First-principles data

r²SCAN gives Ni₁₂Ga₃Sn [Im-3m] a magnetic moment per atom of 0.20 μB/atom. r2SCAN+rVV10 gives the TbNiIn₂ (130) surface [Cmcm] (NM calculation) an E_vac − E_F of 3.86 eV. r²SCAN predicts that Pd14AlSi [P4/mmm] has a theoretical density of 10.97 g/cm3, an E_compound − E_competing phases of 56 meV atom⁻¹, a cohesive energy of 4.38 eV atom⁻¹ and a Fermi-level density of states of 0.85 per eV per atom. r²SCAN gives Sr₂Rh₅B₄ [Fmmm] a theoretical density of 7.76 g/cm3, an E_compound − E_competing phases of 1 meV atom⁻¹, a cohesive energy of 5.67 eV atom⁻¹ and a Fermi-level density of states of 0.41 per eV per atom. r2SCAN+U with independent particles and r2SCAN+U's gap predicts that Ca₃Mo₂O₇ [Cc] has a polarization anisotropy of the absorption onset of 0.14 eV, an ε_∞ (IPA) of 5.38 and an α(589 nm) of 5.15 per μm. r2SCAN+U predicts that Bi2CuFeO6 [P21/c] has an average volume per atom of 11.7 Å³ per atom. In experiments on Fe2O3 (R-3c), the smallest direct gap is 2.58 eV (corundum, photoelectrochemical spectral response). r2SCAN+U gives alpha-iron(III) oxide a calculated minimum direct energy gap of 2.46 eV. Experimentally, CuCr2O4 (I41/amd) has a bulk modulus of 152 GPa (powder, 300 K, diamond-cell X-ray diffraction in helium). r2SCAN+U, Reuss's bound at 300 K predicts that tetragonal spinel copper chromite has a r2SCAN+U Reuss bulk modulus B_R at 300 K of 174.1 GPa. r2SCAN+rVV10 predicts that In₃S [R-3m] has a calculated bandgap of 0.00 eV. r2SCAN with the gap of HSE06, with independent particles predicts that AlSiCN [P3m1] has a highest principal refractive index n_max (λ → ∞) of 2.26 and a WDD single-effective-oscillator energy E_o of 9.0 eV. HSE06 predicts that RbAg₂AsS₄ [I222] has a calculated bandgap of 1.65 eV. r²SCAN gives DyCo₄B [P6/mmm] a formation energy of -0.23 eV atom⁻¹. r2SCAN+rVV10 predicts that CaY₆Te₈ [Fm-3m] has an average volume per atom of 30.8 Å³ per atom. As measured, CuInTe2 (I-42d) has a thermal conductivity of 5.5 W/(m K) (polycrystal, 300 K). r2SCAN+rVV10 predicts that CuInTe₂ (copper indium telluride) [I-42d] (temperature: 300) has a κ_L along c at 300 K (r2SCAN-BTE) of 8.01 W/m-K. HSE06 gives K2AlF5 [P4/mmm] a calculated bandgap of 8.66 eV. HSE06 gives ZnBeGe₂N₄ [I-4] a calculated bandgap of 3.83 eV. HSE06 predicts that calcite-type scandium borate [R-3c] has a calculated bandgap of 6.29 eV. r2SCAN with independent particles and HSE06's gap gives Ba₂O(SeO₄) [C2/m] (gap: HSE06, wavelength: 589, thickness: 500) an α(589 nm) of 0.00 per μm, a theoretical maximum solar cell efficiency for a film 500 nm thick of 0.0 %, an ε_∞ (IPA) of 3.05 and an Abbe number of 44.1. r²SCAN predicts that KZn4P3 [R-3m] has a formation energy of -0.41 eV atom⁻¹. r2SCAN+D4 gives ordered BiTe₀.₅Se₂.₅ [P2₁/m] a modulus of rigidity of 7 GPa and a modulus of elasticity in tension of 18 GPa. G0W0 from r2SCAN (with r2SCAN's spin-orbit coupling added) gives NbO(PO4) [P4/n] a calculated direct bandgap E_g,dir (G0W0 with SOC) of 5.96 eV and a calculated E_g,dir − E_g (G0W0+SOC) of 0.26 eV. HSE06 predicts that Sr₂CuF₆ [Cmce] (remark: with a line 87% as strong at 212 cm⁻¹) has a frequency ω of the mode with the highest IR intensity at the HSE06 level of 304 cm^-1. r2SCAN+DMFT at 600 K with no U on the anions, paramagnetic, at long wavelengths gives Na3V3O8 [P-3] a static electronic refractive index (DFT+DMFT) of 2.19. Boltzmann equation in r2SCAN predicts that Sr₂Sc₂Sn₂O [I4/mmm] has an off-diagonal share of the lattice thermal conductivity at 300 K from r2SCAN Boltzmann transport of 3.50 % and a r2SCAN Boltzmann-equation mean phonon linewidth relative to frequency at 300 K of 3.12 %. r²SCAN predicts that ordered Mg₀.₈Cd₀.₂Te [I-4] (temperature: 300) has a κ_L along c at 300 K (r2SCAN-BTE) of 6.19 W/m-K. r2SCAN+rVV10 gives the ordered InSb₀.₅P₀.₅ (101) surface [I-42d] a surface energy σ of 0.80 J m⁻². r²SCAN gives Fe₇Ni₅ [P4/mmm] a median-to-maximum ratio of the plasma frequencies along the three principal axes of 1, a solar-weighted absorptance of a planar surface of 35 %, a luminous transmittance in daylight (10 nm film) of 18 %, a plasmonic quality factor −ε_1/ε_2 at 633 nm of 0.13, a spectral reflectance at 633 nm of 61 % and a reflectivity difference ΔR between polarisations at λ = 633 nm of 7 points. Meep, on r2SCAN predicts that CoRu [Pmma] has an image contrast of the mask's dense lines of 91.9 % and a best focus (BF) difference between two pitches on the photomask of 14.3 nm. PBE0 predicts that ZrSiO4 [I41/amd] has a magnetic moment per atom of 0.00 μB/atom. r²SCAN gives ThRh₂Au [P4/mmm] a theoretical density of 14.43 g/cm3, an E_compound − E_competing phases of -79 meV atom⁻¹, a cohesive energy of 5.84 eV atom⁻¹ and a Fermi-level density of states of 0.55 per eV per atom. r²SCAN gives ordered AgIn₀.₅Ga₀.₅Te₂ [I-4] a BTE-calculated LTC along the a axis at 300 K using r2SCAN of 1.72 W/m-K, a phonon thermal conductivity along b at 300 K from r²SCAN Boltzmann transport calculations of 1.72 W/m-K, a κ_L along c at 300 K (r2SCAN-BTE) of 1.67 W/m-K, a phonon mean-free-path at a normalised accumulated thermal conductivity of 0.5 at 300 K (Peierls–Boltzmann equation, r²SCAN) of 112.3 nm, an isotropic average of the lattice thermal conductivity tensor at 300 K without isotopic disorder (phonon Boltzmann equation, r2SCAN meta-GGA) of 1.71 W/m-K and a 4ph scattering rate Γ_4ph normalised by the total rate for heat-carrying modes at 300 K (BTE with r2SCAN force constants) of 24.0 %. r²SCAN gives Th₅Pd₂ [C2/c] a minimum eigenvalue of the electron-phonon resistivity tensor ρ_e-ph at 300 K of 138.78 μΩ-cm.